| compound | symmetry | case | method | remark | result | observed |
|---|---|---|---|---|---|---|
| (10-10)-oriented Ag4Sb2Sr surface | R-3m, #166 | slab thickness = 4.1 Å | DFT (PBEsol) | - | electron work function 3.87 eV | - |
| F6KRbRh | F-43m, #216 | neutral F interstitial, 36-atom supercell | DFT (PBE) | - | net spin magnetisation per cell 4.863 μB; maximum spin magnetic moment on a single atom 0.717 μB | - |
| γ-Ge3N4 | Fd-3m, #227 | Si substituting for Ge (4-fold site), substituted fraction x = 1/12 | DFT (PBEsol) | - | calculated widest band gap in the vicinity of the Fermi level 1.982 eV; calculated E_gap (HOMO-LUMO) 1.982 eV | - |
| Zr3GeSi2N8 | Pm | - | HSE06@PBE | - | calculated energy band gap 3.35 eV | - |
| BF4InTe | F-43m, #216 | neutral In monovacancy, 28-atom supercell | PW91 | doubtful: the average over energy may be far from the value at the Fermi level itself, and can even change the other way | N(E) within ~0.4 eV of E_F 0.379 states/eV per atom | - |
| GeO8Si2Sn | Cmmm, #65 | Sb substituting for Ge, substituted fraction x = 1/4 | DFT (PBEsol) | - | a-axis lattice constant 6.209 angstrom; b-axis length 6.352 angstrom; lattice parameter c 5.809 angstrom; mean dopant–neighbour distance over the 6 closest atoms 2.048 angstrom; relative variation of the volume per atom 2.852 % | - |
| Br6ScV | P-31m, #162 | Ti substituting for Sc, substituted fraction x = 1/6 | rVV10 | - | net spin magnetisation per cell 13 μB; maximum spin magnetic moment on a single atom 1.887 μB | - |
| (110)-oriented B19 AuTi surface | - | slab thickness = 3.6 Å | RPBE | - | magnetic moment 0.70 μB/atom | - |
| (10-10)-oriented AlN3Sc2 surface | P-3m1, #164 | slab thickness = 8.1 Å | SevenNet-0 (machine-learned potential) | - | surface formation energy 2.52 J m⁻² | - |
| (010)-oriented Cd3MgS2Se2 surface | Cm, #8 | slab thickness = 8.4 Å | DFT (PBEsol) | - | surface formation energy 0.40 J m⁻² | - |
| Al2Ga3InN6 | P31m, #157 | - | r2SCAN meta-GGA | - | mass density 5.498 g cm⁻³; average nearest-neighbor distance ⟨d_NN⟩ 1.930 angstrom; a-axis lattice constant 5.570 angstrom; lattice parameter c 5.192 angstrom; mean separation ⟨d⟩ between aluminum and its 4 closest neighbors 1.882 angstrom; mean separation ⟨d⟩ between indium and its 4 closest neighbors 2.153 angstrom | - |
| KLi2NaSe2 | P4mm, #99 | P substituting for Se (site 1 of 2), doped with 12.5% phosphorus and biaxially strained by +1% in the (001) plane | DFT (PBE) | - | a-axis lattice constant 4.409 angstrom; lattice parameter c 7.117 angstrom; mean dopant–neighbour distance over the 4 closest atoms 2.632 angstrom; relative variation of the volume per atom 0.106 % | - |
| litharge (OPb) | - | Ga substituting for Pb, substituted fraction x = 1/16 | rev-vdW-DF2 | - | a-axis lattice constant 4.010 angstrom; lattice parameter c 5.002 angstrom; mean dopant–neighbour distance over the 4 closest atoms 2.019 angstrom; relative variation of the volume per atom -1.831 % | - |
| (110)-oriented B3 OZn surface | - | slab thickness = 4.9 Å | DFT (PBE) | - | surface formation energy 0.91 J m⁻² | - |
| (11-20)-oriented C2GeSi surface | R3m, #160 | slab thickness 7.9 Å, H-passivated | DFT (PBEsol) | - | electron affinity 2.72 eV | - |
| TlTaS3 | Pnma | (010) surface, 5.2 Å film | r2SCAN meta-GGA | - | average nearest-neighbor distance ⟨d_NN⟩ 2.380 angstrom; extent of the slab's atomic coordinates along the surface normal 6.631 angstrom; smallest interatomic separation 2.179 angstrom | - |
| (100)-oriented NiPdSi2 surface | Pmn21, #31 | slab thickness = 3.4 Å | PET-OMat-S (machine-learned potential) | - | surface formation energy 1.24 J m⁻² | - |
| (10-10)-oriented MoN2Ta surface | P-3m1, #164 | slab thickness = 7.5 Å | PBE+rVV10L | - | N(E) within ~0.2 eV of E_F 0.454 states/eV per atom | - |
| O9Sr3Ti2Zr | P-3m1, #164 | - | DFT-LDA | - | a-axis lattice constant 5.567 angstrom; lattice parameter c 6.840 angstrom | - |
| (001)-oriented α-Fe surface | - | slab thickness = 7.1 Å | DFT (PBEsol) | - | N(E) within ~0.2 eV of E_F 1.030 states/eV per atom; electron spin polarization in an energy window around E_F -52.26 %; maximum spin magnetic moment on a single atom 3.112 μB | - |
| (11-20)-oriented CdS2Zn surface | P3m1, #156 | slab thickness = 5.9 Å | PBE+D4 | - | electron affinity 3.75 eV | - |
| HfZrH4 | Imma | Ta substituting for Zr (site 2 of 2), 1 in 4 | DFT (PBE) | - | N(E) within ~0.4 eV of E_F 0.276 states/eV per atom | - |
| NiFe | - | (001) film, about 9 Å thick ({10-10} on the underlying hexagonal axes), with Mn for the outermost Fe | DFT (PBEsol) | - | magnetic moment 1.80 μB/atom | - |
| (11-20)-oriented CSi surface | R3m, #160 | slab thickness = 4.6 Å | DFT (PBEsol) | - | surface formation energy 2.79 J m⁻² | CSi (phase not stated): mean surface energy 2.8 J/m² (ceramic) |
| MoRu | P-6m2, #187 | - | DFT (PBE) | - | a-axis lattice constant 2.766 angstrom; lattice parameter c 4.443 angstrom; mass density 11.11 g cm⁻³; average nearest-neighbor distance ⟨d_NN⟩ 2.736 angstrom; smallest interatomic separation 2.736 angstrom | - |
| CdHgMgTe3 | Imm2, #44 | - | r2SCAN meta-GGA | - | a-axis lattice constant 4.636 angstrom; b-axis length 4.636 angstrom; lattice parameter c 19.45 angstrom; mass density 5.721 g cm⁻³; average nearest-neighbor distance ⟨d_NN⟩ 2.818 angstrom; smallest interatomic separation 2.794 angstrom | - |
| NbMo2TaS8 | P-6m2 | neutral S-on-Mo antisite, 36-atom cell, from the pure elements | r2SCAN meta-GGA | doubtful: it includes the strain energy of another functional's geometry | formation energy 6.08 eV | - |
| (010)-oriented ScSi2Sn2Sr surface | Amm2, #38 | slab thickness = 4.2 Å | DFT (PBEsol) | - | calculated energy band gap 0.00 eV | - |
| SnPb2SeTe2 | P-3m1 | (10-10) surface, 3.8 Å film | DFT (PBEsol) | - | electron work function 4.06 eV | - |
| MoSe4W | C2/m, #12 | 2D sheet, 1L | PBE0@PBE | - | calculated smallest direct gap 2.741 eV | bulk MoSe4W (alloy, P63/mmc): smallest direct gap 1.56 eV (optical absorption at room temperature) |
| beta-AlCo | - | - | DFT (PBEsol) | - | N(E) within ~0.4 eV of E_F 0.498 states/eV per atom | - |
| (11-20)-oriented Cd3S3Se2Zn2 surface | R3m, #160 | slab thickness = 8.1 Å | Stillinger-Weber (force field) | - | surface formation energy 0.90 J m⁻² | - |